Pb2HfTiO6 [P4mm, #99], biaxial ε∥ = +3%, (001) plane
functional: WC
theoretical minimum direct energy gap: 2.468 eV

Pb2HfZrO6 [Pmm2, #25], using the Pb2HfTiO6 cell parameters
functional: HSE06 hybrid DFT
theoretical minimum direct energy gap: 3.780 eV

CuAu-ordered InGaP2 [P-4m2]
functional: DFT-LDA
theoretical minimum direct energy gap: 0.944 eV
observed: Ga0.5In0.5P (alloy, F-43m): band gap = 1.9 eV (298 K, direct, random alloy (disordered Ga/In))

Cd2Sn2S3Se [Cm]
functional: PBE0
theoretical minimum direct energy gap: 1.664 eV

B4Sb3P [P-43m, #215]
functional: DFT-LDA
theoretical minimum direct energy gap: 0.915 eV

layered hexagonal ScN
functional: HSE06 hybrid DFT
theoretical minimum direct energy gap: 2.288 eV
observed: ScN (rock-salt, Fm-3m): smallest direct gap = 2.1 eV

LaTaO4 [P2/c]
functional: PBE0
theoretical minimum direct energy gap: 6.584 eV

BN [P-6m2, #187]
functional: B3PW91
theoretical minimum direct energy gap: 6.144 eV
observed: BN (hexagonal (layered), P63/mmc): smallest direct gap = 6.42 eV (film, 300 K, photocurrent excitation spectroscopy)

15R-ZnS [R3m]
functional: PBE0
theoretical minimum direct energy gap: 4.183 eV
observed: ZnS (β, F-43m): band gap = 3.6 eV (0 K)

In2Al2S5O [C2, #5], uniaxial strain ∥ [100]: +2%, transverse dimensions constant
functional: HSE06@PBE
theoretical minimum direct energy gap: 1.582 eV

MgZnGe2O6 [Pmc21, #26]
functional: DFT-LDA
theoretical minimum direct energy gap: 2.147 eV

GeSi2N4 [Cc, #9], -2% uniaxial strain parallel to [001]
functional: HSE06@PBE
theoretical minimum direct energy gap: 5.072 eV